Calculated properties

Fe7Pt (space group Im-3m) / PBEsol (remark: without LO-TO splitting) / highest optical phonon frequency at Γ: 319 cm⁻¹
CaCdMgSi2 (space group I-4m2) / PET-MAD-S 1.6 (machine-learned potential) (remark: without LO-TO splitting) / highest optical phonon frequency at Γ: 415 cm⁻¹
ordered Hf0.2Ti0.8S0.6Se1.4 (space group P3m1), at the lattice parameters of HfSn4S3Se7 / rVV10 (remark: without LO-TO splitting) / highest optical phonon frequency at Γ: 266 cm⁻¹
α-HfNCl / r2SCAN+D3(BJ) (remark: without LO-TO splitting) / highest optical phonon frequency at Γ: 700 cm⁻¹ [observed: HfNCl (R-3m): highest zone-centre phonon = 633 cm⁻¹ (Raman spectroscopy)]
BaHOBr (space group P63mc), on the lattice of SrHOBr / SevenNet-l3i5 (machine-learned potential) (remark: without LO-TO splitting) / highest optical phonon frequency at Γ: 3691 cm⁻¹
GeZr3C3Sn (space group Amm2), at the lattice parameters of GeTa3C3Sn / PBEsol (remark: without LO-TO splitting) / highest optical phonon frequency at Γ: 671 cm⁻¹
Ti2AgZn (space group I4/mmm) / PBEsol (remark: without LO-TO splitting) / highest optical phonon frequency at Γ: 276 cm⁻¹
In3BN2P2 (space group P-4m2) / r²SCAN (remark: without LO-TO splitting) / highest optical phonon frequency at Γ: 645 cm⁻¹